Computed values

InSnCrF6 (P3)
functional: vdW-DF
computed band gap: 2.06 eV

(0001)-oriented Cd3Gd surface (P6_3/mmc), 4.9 Å film
functional: PBEsol+SOC
computed band gap: 0.00 eV

(100)-oriented CrBa2O3F surface (P4/nmm), 7.9 Å film
functional: HISS
computed band gap: 3.22 eV

(10-10)-oriented α-UO3 surface (P-3m1), 13.0 Å film
functional: HSE06
computed band gap: 3.07 eV
experimental value: UO3 (P-3m1): band gap = 2.26 eV (film, UV-vis spectroscopy)